Calculated properties

We ran DFT (LDA) on 2H-tin disulfide [P-3m1] ((0001) in-plane biaxial strain of -0.8%) and found that its energy relative to the unstrained structure is 1.366 meV/atom and its half-trace of the in-plane stress tensor (compression negative) is -1.268 GPa. We ran DFT (LDA) on InAl3O6 [R3] and found that its calculated minimum vertical band gap is 3.701 eV. When Ag2 O2 Pd1 [Immm] (strained +0.75% in shear between [010] and [001]) is calculated with LAK, the energy relative to the unstrained structure is -0.008 meV/atom and the stress in shear is 0.142 GPa. When rock-salt europium telluride [Fm-3m] is calculated with DFT-r2SCAN, the net magnetic moment μ is 3.5 Bohr magnetons per atom. When Fe3Ni2 [Fmmm] (+0.5% biaxial strain in the (001) plane) is calculated with LDA (VWN), the DOS near E_F (about ±0.2 eV) is 1.152 states/eV per atom, the near-E_F spin polarization is -6.26 % and the largest on-site spin moment is 2.322 μ_B. Measurements on unstrained Fe0.6Ni0.4 (alloy, Fm-3m) find an ordered moment of 2.44 μB (polycrystal, for Fe, 298 K, disordered, neutron scattering). We ran DFT-PBEsol on Ti3VO8 [P63mc] and found that its net magnetic moment μ is 0.1 Bohr magnetons per atom. We ran SevenNet-0 (machine-learned potential) on As1 O1 Sb1 Zn1 [P4/nmm] and found that its formation energy is -0.5 eV per atom. When Cd3 Hg1 S6 Zn2 [Cm] is calculated with DFT-r2SCAN, the lattice parameter a is 15.01 angstrom, the b is 4.028 angstrom, the unit-cell parameter c is 9.680 angstrom, the D_calc is 5.076 g cm⁻³, the nearest-neighbor distance averaged over all atoms is 2.422 angstrom and the conventional-cell β is 105.7 degrees. We ran DFT-r2SCAN on ordered CdS0.5Te0.5 [R-3m] and found that its DOS near E_F (about ±0.2 eV) is 0.210 states/eV per atom and its mean Fermi speed is 4.561 10⁵ m/s. When ZrTi2PdSi4 [Pmmm] is calculated with DFT-PBE (remark: doubtful: it includes the strain energy of another functional's geometry), the formation energy is -0.5 eV per atom. When wurtzite cadmium selenide [P6_3mc] is calculated with DFT-PBE, the lowest ω_opt(Γ) (< 0 if imaginary) is 34.66 cm-1. When bismuth antimonide (BiSb) [Fm-3m] is calculated with MS2, the formation energy is 0.0 eV per atom. When TiTa2NbC4 [Cmmm] (+1.6% biaxial strain in the (001) plane) is calculated with DFT-PBEsol, the DOS near E_F (about ±0.2 eV) is 0.324 states/eV per atom, the energy relative to the unstrained structure is 10.85 meV/atom and the half-trace of the in-plane stress tensor (compression negative) is 10.30 GPa. When Co1 Pt1 Ru2 Si4 [Pm] is calculated with DFT-PBE, the atomic volume is 14 Å³/atom. We ran DFT-r2SCAN on F6 Ge1 K1 Na1 [F-43m] and found that its calculated E_g is 6.9 eV. We ran DFT-PBEsol on As1 B1 In1 Sb1 [Pmm2] and found that its D_calc is 5.907 g cm⁻³, its nearest-neighbor distance averaged over all atoms is 2.276 angstrom, its lattice parameter a is 3.336 angstrom, its b is 4.021 angstrom, its unit-cell parameter c is 6.755 angstrom and its mean bond length between the B site and its 4 nearest neighbours is 2.203 angstrom. We ran HSE06@PBE on ordered Cd0.25Zn0.75O [Cm] (lattice fixed to that of MgZn3O4) and found that its calculated minimum vertical band gap is 2.106 eV. In experiments on Cd0.25Zn0.75O (alloy, P63mc), the band gap is 2.46 eV (film, near-band-edge luminescence). When Bi1 Ge2 Nb2 Sb1 [P4mm] (+1.6% biaxial strain in (100), no Poisson relaxation) is calculated with DFT (LDA), the DOS near E_F (about ±0.2 eV) is 0.306 states/eV per atom. We ran r2SCAN+D3(BJ) on Nb1 S4 Ti1 [P-3m1] (lattice fixed to that of NbSnS4) and found that its nearest-neighbor distance averaged over all atoms is 2.477 angstrom and its mean bond length between the Ti site and its 6 nearest neighbours is 2.449 angstrom. We ran r2SCAN+D4 on Al3 As3 In2 P2 [R3m] (at 4 GPa) and found that its calculated E_g is 1.1 eV. When Hf1 Se8 Sn1 Zr2 [I-4] is calculated with DFT-PBEsol, the D_calc is 6.529 g cm⁻³, the nearest-neighbor distance averaged over all atoms is 2.621 angstrom, the lattice parameter a is 6.475 angstrom, the unit-cell parameter c is 13.48 angstrom and the average distance from the Se site to its first coordination shell is 2.690 angstrom. When GeSi2 [Cm] (-1% uniaxial strain along [100]) is calculated with DFT-PBEsol, the energy relative to the unstrained structure is 0.936 meV/atom and the stress along the uniaxial loading direction (positive for tension) is -1.413 GPa. When 1T-titanium diselenide [P-3m1] is calculated with DFT (LDA), the DOS near E_F (about ±0.2 eV) is 0.320 states/eV per atom and the mean Fermi speed is 4.525 10⁵ m/s. When monoclinic barium bismuthate [C2/m] ((100) in-plane biaxial strain of +1%) is calculated with DFT-PBE, the lattice parameter a is 10.74 angstrom, the b is 6.276 angstrom, the unit-cell parameter c is 6.326 angstrom, the D_calc is 7.570 g cm⁻³, the nearest-neighbor distance averaged over all atoms is 2.294 angstrom and the minimum first-shell distance around O is 2.155 angstrom. Experiment gives BaBiO3 (monoclinic distorted perovskite, C2/m) a = 6.182, b = 6.136, c = 8.663 Å (ceramic, 300 K, X-ray powder diffraction, on the paper's own axes). Experiment gives unstrained BaBiO3 (orthorhombic) a density of 7.88 g/cm³. We ran DFT-PBEsol on zinc oxide (ZnO) (+0.75% uniaxial deformation along [11-20]) and found that its energy relative to the unstrained structure is 0.209 meV/atom and its stress along the uniaxial loading direction (positive for tension) is 0.861 GPa. We ran HSE06@PBE on InAlSb2 [R3m] (+4.5% shear strain between [1-100] and [0001]) and found that its calculated E_g is 0.7 eV. We ran PET-MAD-S 1.6 (machine-learned potential) on Be1 Cd4 Te5 [R3m] and found that its atomic volume is 33 Å³/atom. We ran DFT (LDA) on indium nitride (InN) (+1.6% biaxial strain in (0001), no Poisson relaxation) (remark: doubtful: the gap is so narrow that the bands may be crossed or inverted) and found that its calculated minimum vertical band gap is 0.018 eV. Experimentally, unstrained InN (P63mc) has a band gap of 0.7 eV (photoluminescence). When a sheet of CdCl2 is calculated with DFT-r2SCAN, the IP is 8.4 eV. When Co1 Cu1 Ni1 [P3m1] is calculated with DFT (LDA), the DOS near E_F (about ±0.2 eV) is 1.125 states/eV per atom, the mean Fermi speed is 2.922 10⁵ m/s, the near-E_F spin polarization is -68.56 % and the largest on-site spin moment is 1.690 μ_B. We ran DFT (LDA) on zirconium diselenide (ZrSe2) [P-3m1] and found that its elastic modulus C44 is 21.98 GPa. When Li2La2GaSi2 [Cmc21] is calculated with PET-OMat-S (machine-learned potential), the incompressibility is 56 GPa.